CoO (space group C2) | r²SCAN+U (remark: the magnetic order is undecided) | maximum local moment m_max 2.62 Bohr magnetons | magnetization 0.02 T | magnitude of the spin polarization at the Fermi level 68 %; vs observed: CoO (Fm-3m): ordered moment = 3.864 μB (for Co, 100 K, neutron powder diffraction)
Gd2Pt17 (space group R-3m) | PBE | maximum local moment m_max 6.92 Bohr magnetons | magnetization 0.00 T | magnitude of the spin polarization at the Fermi level 0.0 % | energy of the lowest non-ferromagnetic order relative to the ferromagnetic state -1 meV per magnetic atom
VTiS2 (space group P-3m1) | PBE | maximum local moment m_max 0.81 Bohr magnetons | magnetization 0.00 T | magnitude of the spin polarization at the Fermi level 0.0 % | energy of the lowest non-ferromagnetic order relative to the ferromagnetic state -10 meV per magnetic atom
infinite-layer CuSrO2 (space group P4/mmm) | r²SCANh | maximum local moment m_max 0.59 Bohr magnetons | magnetization 0.00 T
Cr2V3B12 (space group R-3m) | r2SCAN | maximum local moment m_max 1.64 Bohr magnetons | magnetization 0.00 T | magnitude of the spin polarization at the Fermi level 0.0 %
CaLuFeO4 (space group P4/nmm) | r²SCAN+U | maximum local moment m_max 3.81 Bohr magnetons | magnetization 0.00 T | energy of the lowest non-ferromagnetic order relative to the ferromagnetic state -262 meV per magnetic atom
TcO(SeO4)·H2O (space group C2) | r2SCAN | maximum local moment m_max 1.15 Bohr magnetons | magnetization 0.00 T | energy of the lowest non-ferromagnetic order relative to the ferromagnetic state -333 meV per magnetic atom
Fe13La2Si4 (space group C2/m) | PBE | maximum local moment m_max 2.31 Bohr magnetons | magnetization 1.15 T | magnitude of the spin polarization at the Fermi level 25 % | energy of the lowest non-ferromagnetic order relative to the ferromagnetic state 56 meV per magnetic atom